First-principles data

PET-OMAD-S (machine-learned potential) run on wurtzite aluminum antimonide finished: bulk modulus = 52 GPa; vs experiment: AlSb (F-43m): bulk modulus = 59.2 GPa (298 K, adiabatic)
MACE-MPA-0 (machine-learned potential) run on ScSn2TaO6 (Amm2) finished: bulk modulus = 91 GPa
r²SCAN run on TaN (P63/mmc) finished: bulk modulus = 359 GPa; vs experiment: TaN (P-6m2): bulk modulus = 369 GPa (powder, synchrotron XRD in a diamond anvil cell to 41 GPa)
PET-MAD-S 1.6+D3(BJ) (machine-learned potential) run on CuBiSbCl (P3m1, no. 156) finished: bulk modulus = 34 GPa
PET-OMat-S (machine-learned potential) run on Pb3Si3N8 (C2, no. 5) finished: bulk modulus = 128 GPa
Stillinger-Weber (force field) run on Hg2Cd2SeSTe2 (Pmm2, no. 25) finished: bulk modulus = 49 GPa
PET-OMat-S (machine-learned potential) run on Hf3NbO8 (P2/m) finished: bulk modulus = 207 GPa
AM05 run on zinc-blende GaN (F-43m) finished: bulk modulus = 186 GPa; vs experiment: GaN (hexagonal, P63mc): bulk modulus = 188 GPa
MACE-MPA-0 (machine-learned potential) run on Fe3MnNi2B6 (Amm2) finished: bulk modulus = 218 GPa
PBE run on AlSbO3 (Pm-3m, no. 221) finished: bulk modulus = 190 GPa
PBEsol run on ZrTaCN (P4/mmm, no. 123) finished: bulk modulus = 302 GPa
optB88-vdW run on HfB (Fm-3m), on the lattice of HfC finished: bulk modulus = 270 GPa